First-principles data

formula	symmetry	functional	V/N [Å³/atom]	measured
orthorhombic yttrium orthoaluminate	-	MACE-MPA-0 (machine-learned potential)	10.5	YAlO3 (P63/mmc): volume 12.34 Å³/atom (diffraction)
ordered IrAl₀.₅Ga₀.₅	P4/mmm	DFT-PBEsol	13.6	-
TlBi	F4̄3m	DFT-PBE	42.7	-
cadmium telluride (CdTe)	-	DFT (LDA)	32.9	volume 34.01 Å³/atom (diffraction)
Ag₂Cr₃Se₅STe	P31m	MACE-MPA-0 (machine-learned potential)	19.7	-
MoPBr	P63mc	DFT (LDA)	17.8	-
hexagonal zinc sulphide	-	Stillinger-Weber (force field)	19.7	volume 19.81 Å³/atom (diffraction)
Ca2PI	R-3m	DFT-PBE	30.0	volume 29.75 Å³/atom (diffraction)